C3 N3 Nb1 Ta5 in Amm2, No. 38 | r2SCAN | calculated energy band gap 0.00 eV
Al1 O3 Y1(112̄0) in R3̄c, No. 167, film thickness 8.0 Å | RPBE | E_vac − E_CBM 2.15 eV
Ca3 S2 Se1(112̄0) in P6̄m2, No. 187, film thickness 8.0 Å | LDA | E_vac − E_CBM 2.73 eV
Ga4P3As in P-4m2, Zn substituting for Ga (next to 2 As and 2 P), 1 in 16 | PBE (remark: doubtful: it includes the strain energy of another functional's geometry) | ΔE_sub 0.72 eV
Lu1 Rb1 S2 in R3̄m, No. 166 | PBEsol | calculated largest energy gap near the Fermi level 2.159 eV | calculated electronic gap between occupied and empty levels 2.159 eV [experiment: Lu1 Rb1 S2 (R-3m): band gap = 4.0 eV (doped, band edge in photoluminescence excitation)]
Al2 O3(112̄0) in R3̄, No. 148, film thickness 9.6 Å | PBEsol | valence band maximum below the vacuum level 7.34 eV
SnS in Pnma, (010) surface, 6.0 Å film | PBEsol | ⟨dNN⟩ 2.493 Å | vertical distance between the film's topmost and bottommost nuclei 3.688 Å | shortest interatomic distance 2.421 Å
Al4 Cu1 W1 in Cmme, No. 67 | r2SCAN+SOC | calculated energy band gap 0.00 eV
Hg6 Se1 Te5(010) in Cm, No. 8, film thickness 20.5 Å | PBE+D3 (remark: doubtful: the gap is so narrow that the bands may be crossed or inverted) | calculated energy band gap 0.04 eV
MnFeCl4 in C2/m | rev-vdW-DF2 | average interlayer spacing 5.807 Å
Al6As2PSb3 in P31m | r2SCAN | bulk modulus B 65 GPa
Bi2 Mg2 Sr1 in P3̄m1, No. 164, tin at the bismuth position, 25% Sn doping | PBEsol | calculated largest energy gap near the Fermi level 0.227 eV | calculated electronic gap between occupied and empty levels 0.000 eV
rutile-type SiO₂(100), film thickness 6.3 Å | HSE06@PBE | E_vac − E_CBM 3.62 eV [experiment: SiO2 (amorphous): electron affinity = 0.9 eV (300 K, approximate)]
LuAu2In in Fm-3m, Al substituting for In, 12.5% Al | r2SCAN | length of lattice vector a 6.848 Å | ⟨d⟩ from the doped site to its 8 NNs 2.791 Å | relative change in mean atomic volume -0.953 %
ordered Ge₁.₅Sn₁.₅N₄ in P6̄, No. 174, aluminum at the germanium position, substitution level 1/6 | PBE (remark: doubtful) | net spin magnetic moment per cell 0.170 Bohr magnetons | maximum local spin moment 0.152 Bohr magnetons
FeB-type ZrGe(100), film thickness 7.0 Å | PBEsol | WF 2.84 eV
Pt1 Te2(112̄0) in P3̄m1, No. 164, film thickness 6.1 Å | PBE | surface energy γ 0.61 J/m^2
Hf1 Mo1 N2(112̄0) in P6̄m2, No. 187, film thickness 9.1 Å | r2SCAN | WF 2.78 eV
fcc Ni(111), film thickness 4.0 Å | PW91 | density of electronic states g(E) within roughly 0.2 eV on either side of the Fermi level 1.998 states/eV per atom | spin polarization near the Fermi level -81.72 % | maximum local spin moment 0.706 Bohr magnetons
ordered W₀.₅Mo₀.₅Si₂ in Cmmm, No. 65 | PBEsol | density of electronic states g(E) within roughly 0.4 eV on either side of the Fermi level 0.121 states/eV per atom
D023-ZrGa₃ | PET-OMat-S (machine-learned potential) | enthalpy of formation -0.47 eV atom⁻¹
C3 Hf1 N1 Ti3 in R3m, No. 160, niobium at the titanium position (site 2 of 3), substitution level 1/12 | PBEsol | ΔE_sub 0.38 eV
C6 Si3 Ta2 V1 in P3m1, No. 156, nitrogen at the carbon position (next to 3 Si and 1 V), 4.17% N doping | r2SCAN+D3(BJ)-ATM | density of electronic states g(E) within roughly 0.4 eV on either side of the Fermi level 0.328 states/eV per atom | spin polarization near the Fermi level 32.98 % | maximum local spin moment 1.090 Bohr magnetons
Ag1 Al1 Te2(110) in I4̄2d, No. 122, film thickness 8.8 Å | PET-MAD-S 1.6+D3(BJ) (machine-learned potential) | surface energy γ 0.46 J/m^2
Ag3 Au1(112̄0) in R3̄m, No. 166, film thickness 7.2 Å | PBEsol | surface energy γ 1.20 J/m^2
Cu2TlS2 in I4/mmm, (101) surface, 7.1 Å film | r2SCAN (remark: doubtful: it includes the strain energy of another functional's geometry) | surface energy γ 0.42 J/m^2
β-AgMgSb, selenium at the antimony position, substitution level 1/8 | revPBE (remark: doubtful: it includes the strain energy of another functional's geometry) | ΔE_sub -0.91 eV
Ge1 Hf1 N8 Si4 in Pm, No. 6 | PBE | hole eff. mass (directional harmonic avg.) 1.317 m_0
half-Heusler LiMgP in F4̄3m, No. 216, silicon at the phosphorus position, substitution level 1/16 | PBEsol | calculated largest energy gap near the Fermi level 1.120 eV | calculated electronic gap between occupied and empty levels 0.000 eV [experiment: undoped LiMgP (cubic MgAgAs type (C1b, half-Heusler), F-43m): band gap = 2.3 eV (powder, 300 K, UV-Vis diffuse reflectance)]
Ge1 Ni6 Pt2 Si3 in Pm, No. 6 | PBEsol | length of lattice vector a 5.307 Å | lattice constant b 3.738 Å | c 7.195 Å
Ti2CO in R-3m | PBEsol | density of electronic states g(E) within roughly 0.2 eV on either side of the Fermi level 0.414 states/eV per atom | average Fermi velocity 4.914 10⁵ m/s | shear modulus (VRH average) 146.8 GPa | Young's modulus E in the Hill approximation 366.7 GPa | elastic constant C11 442.4 GPa | elastic constant C12 148.8 GPa
Pd2 S1 Se1 Te2 in Pm, No. 6, iodine at the selenium position, substitution level 1/4 | MACE-MPA-0 (machine-learned potential) | ΔE_sub 0.29 eV